Computed values

| crystal | symmetry | case | theory | remark | calculated energy gap [eV] | measured |
|---|---|---|---|---|---|---|
| CdZnSSe | P3m1, trigonal | - | HSE06@PBE | - | 1.53 | Cd0.5Zn0.5S0.5Se0.5 (wurtzite, P63mc): band gap = 2.45 eV (film, 300 K, optical transmission) |
| Ca₄CBr₄ | I4/mmm, tetragonal | - | r²SCAN | - | 0.50 | - |
| rutile SnO₂ | P4₂/mnm, tetragonal | +2.4% shear strain between [100] and [001] | AM05 | - | 0.31 | unstrained SnO2 (P42/mnm): band gap = 3.6 eV (300 K, optical) |
| CuBr-IV | P4/nmm, tetragonal | +2.25% biaxial strain in the (001) plane | HSE | doubtful: the cell may not be fully relaxed | 2.41 | unstrained CuBr (F-43m): band gap = 3.08 eV (direct) |
| CaF₂ | P4/mmm, tetragonal | - | PBE0@PBE | - | 8.63 | CaF2 (Fm-3m): band gap = 12.1 eV (bulk) |
| InTe | - | 2D form, on the lattice of InSe | LDA | - | 1.09 | - |
| ordered Cd₀.₇₅Zn₀.₂₅O | P6̄m2, hexagonal | - | GGA-PBE | - | 0.00 | Cd0.75Zn0.25O (alloy, Fm-3m): optical gap = 2.8 eV |
| Ga₅AlP₄As₂ | P3m1, trigonal | -1.6% uniaxial strain along [11-20] | GGA-PBE | - | 0.34 | - |
| BC₂N | P222₁, orthorhombic | at 6 GPa | GGA-PBE | - | 2.13 | BC2N (phase not stated) at ambient pressure: band gap = 2.0 eV |
| Y₃Si₆N₁₁ | P4bm, tetragonal | -2.25% biaxial strain in the (110) plane, other dimensions held | HSE06@PBE | - | 4.39 | - |
| Sr₂ZrTiO₆ | P4mm, tetragonal | at 2 GPa | PBEsol+U | - | 2.73 | - |
| Si₂CO₆ | C2, monoclinic | at 2.5 GPa | GGA-PBE | - | 6.45 | - |
| chalcopyrite ZnGeP₂ | I4̄2d, tetragonal | - | GGA-PBEsol | - | 1.08 | band gap = 2.2 eV |
| Hf₃Sn₃N₈ | P6̄, hexagonal | - | HSE | - | 2.25 | - |
| In₃BAs₄ | Pm, monoclinic | - | RPBE | - | 0.00 | - |
| Cs4SnPbCl12 | P4/mmm | - | GGA-PBE | - | 1.44 | - |